Simulation summary

## trigonal C2Ge3Si (#156), at 3 GPa
rVV10 results
average DOS within approximately ±0.2 eV of the Fermi level: 0.313 states/eV per atom

## monoclinic MgO6Sn5 (#8), +2.4% uniaxial strain along [010]
DFT (r2SCAN) results
atomic volume: 17.7 Å³ per atom

## rhombohedral MnNi (#166)
SevenNet-0 (machine-learned potential) results
remark: not the ground state
atomic volume: 10.9 Å³ per atom
lab value: MnNi (P4/mmm): volume 11.89 Å³/atom (diffraction)

## fluorite-type LaH2 (Fm-3m), +0.75% uniaxial strain along [001]
DFT-PBEsol results
computed band gap Eg: 0.00 eV
lab value: unstrained LaH2 (Fm-3m): band gap 0 eV (metallic, no gap)

## trigonal AsIn2Sb (#156)
DFT (r2SCAN) results
atomic volume: 31.8 Å³ per atom

## tetragonal SSeSn3Te (#107), +2% biaxial strain in the (100) plane, other dimensions held
CHGNet 0.3.0 (machine-learned potential) results
strain energy: 3.919 meV per atom
direction-averaged in-plane stress σip (positive for tension): 0.994 GPa

## tetragonal Cu6GaPt (#123), -1% biaxial strain in the (110) plane
MACE-MPA-0 (machine-learned potential) results
atomic volume: 12.7 Å³ per atom

## InF3 (R-3c)
DFT (r2SCAN) results
remark: without LO-TO splitting
highest-frequency Γ mode without LO–TO splitting: 597 cm^-1

## monoclinic Mo5N6W (#12), +1% uniaxial strain along [010]
DFT-PBEsol results
average DOS within approximately ±0.4 eV of the Fermi level: 0.465 states/eV per atom
strain energy: 1.531 meV per atom
longitudinal stress in uniaxial tension (+) or compression (−): 4.865 GPa

## monoclinic Mo2NiPt (#10)
optB88-vdW results
average DOS within approximately ±0.2 eV of the Fermi level: 1.058 states/eV per atom
mean Fermi velocity ⟨vF⟩: 4.395 10⁵ m/s

## tetragonal AlCoCuNi (#119)
DFT-PBEsol results
average DOS within approximately ±0.2 eV of the Fermi level: 1.188 states/eV per atom
mean Fermi velocity ⟨vF⟩: 1.851 10⁵ m/s
spin polarization near EF: -62.23 %
maximum site-projected spin moment: 0.681 μ_B
intraband plasma frequency ωp (isotropic average): 4.226 eV
in-plane Drude plasma frequency: 3.766 eV

## V6BC3 (Amm2), on the lattice of Nb6BC3
DFT (r2SCAN) results
computed band gap Eg: 0.00 eV

## monoclinic GeSi (#11), +2% biaxial strain in the (001) plane, other dimensions held
hybrid DFT (HSE06) results
computed band gap Eg: 1.03 eV
lab value: Si0.5Ge0.5 (alloy, amorphous): optical gap 1.45 eV (film, hydrogenated a-Si,Ge:H, about 50 at.% Ge, glow discharge, Tauc plot)

## HgSiBi2 (P3m1)
DFT-PBE results
average DOS within approximately ±0.2 eV of the Fermi level: 0.498 states/eV per atom
mean Fermi velocity ⟨vF⟩: 4.718 10⁵ m/s

## orthorhombic B4CdSi (#47)
DFT (r2SCAN) results
atomic volume: 10.2 Å³ per atom

## orthorhombic Au5CoCu4 (#74)
DFT-PBE results
lattice constant a: 3.697 angstrom
unit-cell edge length b: 4.005 angstrom
unit cell dimension c: 40.48 angstrom

## monoclinic MoO8TaV (#8)
DFT-PBEsol results
hole effective mass mh* harmonically averaged over directions: 2.267 m0

## ScMoGa2 (Pmm2), +2% biaxial strain in the (001) plane, other dimensions held
DFT-PBE results
average DOS within approximately ±0.2 eV of the Fermi level: 0.741 states/eV per atom
mean Fermi velocity ⟨vF⟩: 2.965 10⁵ m/s
strain energy: 10.24 meV per atom
direction-averaged in-plane stress σip (positive for tension): 4.865 GPa

## cubic Mg4O8SnZr (#216)
DFT-PBEsol results
isotropic shear modulus μ (Hill approximation): 63.40 GPa
polycrystalline Young's modulus (Hill): 166.9 GPa
elastic constant C11: 202.5 GPa
elastic constant C12: 125.9 GPa
elastic constant C44: 88.87 GPa

## monoclinic Mg2PdPt (#12)
DFT-PBE results
calculated density: 8.746 g cm⁻³
mean nearest-neighbour distance: 2.722 angstrom
lattice constant a: 8.548 angstrom
unit-cell edge length b: 3.011 angstrom
unit cell dimension c: 5.270 angstrom
lattice angle β of the conventional cell: 101.4 °

## 4H-CSi, +4.5% biaxial strain in the (0001) plane, other dimensions held
DFT-PBE results
mean nearest-neighbour distance: 1.918 angstrom
shortest Si–neighbor distance in the first coordination shell: 1.914 angstrom
longest Si–neighbour distance in the first coordination sphere: 1.967 angstrom

## tetragonal Ca2F6Sr (#139), +1.5% uniaxial strain along [100]
DFT (r2SCAN) results
computed Eg (direct): 7.891 eV

## orthorhombic LaLiP2Pb (#47), -1.5% biaxial strain in the (001) plane
vdW-DF-cx results
remark: doubtful
strain energy: 4.733 meV per atom

## anatase-type O2Sn, +3% uniaxial strain along [001]
DFT (LDA) results
lattice constant a: 3.942 angstrom
unit cell dimension c: 10.52 angstrom
calculated density: 6.126 g cm⁻³
mean nearest-neighbour distance: 2.040 angstrom
shortest O–neighbor distance in the first coordination shell: 2.040 angstrom
longest O–neighbour distance in the first coordination sphere: 2.101 angstrom
lab value: unstrained O2Sn (tetragonal, P42/mnm): density 6950 kg/m³ (293 K)

## tetragonal CrCuKN2 (#115), on the lattice of KCuWN2
DFT-PBEsol results
computed band gap Eg: 0.00 eV

## orthorhombic O4ScTa (#36)
DFT-PBEsol results
remark: doubtful
hole effective mass mh* harmonically averaged over directions: 1.422 m0

## CrCoSi6As6 (P21)
DFT-PBE results
lattice constant a: 6.270 angstrom
unit-cell edge length b: 6.040 angstrom
unit cell dimension c: 13.63 angstrom
lattice angle β of the conventional cell: 90.50 °

## cubic F6InK3 (#225)
GLLB-SC results
computed Eg (direct): 10.23 eV

## cubic Co3Cs4F12Mg (#229)
PBE+U results
magnetization M: 0.45 Bohr magnetons per atom

## trigonal AlCu2O4Sc (#164)
DFT-PBE results
effective mass of electrons: 0.59 m0

## ZrRu2N3 (I4/mmm)
DFT-PBEsol results
average DOS within approximately ±0.2 eV of the Fermi level: 0.605 states/eV per atom
spin polarization near EF: 1.23 %
maximum site-projected spin moment: 0.507 μ_B

## Cd2HgZnSe4 (P3m1)
SevenNet-0 (machine-learned potential) results
bulk elastic modulus: 45 GPa